Simulation summary

Formula & Symmetry & Case & Theory & Remark & Result & measured \\
\hline
orthorhombic MgB12C2 & - & - & r²SCAN+rVV10 & - & formation energy from the elements -0.20 eV per atom & - \\
Mo2NiO7 & #4 & - & r²SCAN+U & - & largest local moment 1.70 Bohr magnetons; saturation magnetization 0.00 T; FM stabilisation energy against the most favourable competing order -1 meV per magnetic atom & - \\
TlGa2B3O9 & #15 & - & DD-r²SCANH with spin-orbit coupling & - & computed electronic band gap 5.56 eV & - \\
CsCa3SiAs & P-421m & - & DFT-r2SCAN & - & D_calc 2.92 g cm⁻³; energy above the lowest-energy combination of other phases 60 meV/atom; cohesion energy 3.16 eV per atom & - \\
Ca8Ge15RuO40 & #6 & - & r²SCANh & the magnetic order is undecided & largest local moment 1.12 Bohr magnetons; saturation magnetization 0.03 T & - \\
MgZnSnIrSbO8 & P21 & - & DFT-HSE06 & - & formation energy from the elements -1.54 eV per atom & - \\
Mn3La4O12 & #12 & - & DFT-r2SCAN & - & formation energy from the elements -3.01 eV per atom & - \\
natisite-type TiNa2GeO5 (001) & - & - & DFT-r2SCAN & - & valence band maximum below the vacuum level 3.46 eV & - \\
AlBiBa2O6 & #186 & - & DFT-r2SCAN & - & formation energy from the elements -2.44 eV per atom & - \\
Bi2O2Te & I4/mmm & - & DFT-HSE06 & - & formation energy from the elements -0.82 eV per atom & - \\
Ni8PdPt3Ir4O32 & Pmm2 & (010) surface, slab: large & DFT-r2SCAN & - & OH adsorption energy (r2SCAN) 1.27 eV; OOH adsorption energy (r2SCAN) 4.27 eV; adsorption energy of OH relative to that of OOH at the r²SCAN level -3 eV & - \\
Bi3Ba & #221 & - & r²SCAN+rVV10 & - & D_calc 9.49 g cm⁻³; energy above the lowest-energy combination of other phases 48 meV/atom; cohesion energy 3.01 eV per atom; DOS at E_F 0.51 per eV per atom & - \\
ZnSr6Ba23O30 & #1 & compare: mixture & DFT-PBEsol & - & GGA-PBEsol atomic volume 19.78 A^3/atom; E_f (PBEsol) -2.577 eV per atom & - \\
Pd5Ni6W4 & #71 & - & DFT-r2SCAN & - & shear modulus μ 93 GPa; E 248 GPa & - \\
SiS2 & Fdd2 & - & r²SCAN+rVV10 & - & magnetic moment per atom 0.00 μB per atom & - \\
TiLi3NaTeSe3 & #62 & - & an optimally tuned hybrid (PBE-based, with a spin-orbit correction) & - & computed difference between the minimum direct gap and the fundamental gap with the optimally tuned hybrid functional 0.09 eV & - \\
CdSrBa2NaAsS3 (10-17) & #160 & - & DFT-r2SCAN & - & surface energy 0.41 J/m^2 & - \\
beta-NaFeO2-type CdGeN2 & - & - & DFT-r2SCAN & - & hydrogenic donor binding energy 17.6 meV; orbit radius of a donor electron in the hydrogenic model 36.0 Å; static permittivity ε_s in the screened Coulomb potential of a point charge 11.4 & - \\
GaPt (10-10) & #194 & sites: 2 & RPA, on RPBE's structures & - & E_ads(H) from the RPA -0.12 eV; ΔE_ads of CO at the RPA level -0.13 eV; E_ads(H) − E_ads(CO) (RPA) 0.01 eV & - \\
PdLiH2 & #141 & - & DFT-r2SCAN & - & cell volume per atom 8.2 A^3/atom & - \\
Al13MgNaTe20 & #1 & - & r²SCAN+rVV10 & - & formation energy from the elements -0.58 eV per atom & - \\
GdLiK2H6 & #225 & - & DFT-r2SCAN & - & formation energy from the elements -0.32 eV per atom & - \\
CdSr5P2F & #140 & - & DFT-r2SCAN & - & shear modulus μ 26 GPa; E 63 GPa & - \\
BiAl2Sb & #115 & - & DFT-r2SCAN & - & magnetic moment per atom 0.00 μB per atom & - \\
Ru4LaCsAs4 & #65 & - & DFT-r2SCAN & - & magnetic moment per atom 0.00 μB per atom & - \\
MnB2 & #62 & - & DFT-r2SCAN & - & cell volume per atom 7.5 A^3/atom & MnB2 (P6/mmm): volume = 7.92 Å³/atom (diffraction) \\
Li2MgPd2 & I4/mmm & (001) surface & RPBE & on (001), next to Pd & E_ads(dissociated H2, adjacent fragments, RPBE) -0.57 eV & - \\
Bi2NiYb & #129 & - & DFT-PBEsol & - & cell volume per atom 23.2 A^3/atom & - \\
ordered Mg0.9375Cd0.0625O & #123 & - & DFT-HSE06 & - & formation energy from the elements -2.65 eV per atom & - \\
Ga2ScLu3Sr9O18 & #147 & - & an estimate of Ce³⁺'s light (PBEsol ΔSCF and a learned potential's force constants, scaled to measurement) & - & est. Ce(III) 5d-to-4f transition energy in emission 1.83 eV & - \\
Nb2TiSr2TlRbO10 & #9 & - & DFT-r2SCAN & - & magnetic moment per atom 0.00 μB per atom & - \\
BiTaTi2 & #129 & - & r²SCAN+rVV10 & - & magnetic moment per atom 0.00 μB per atom & - \\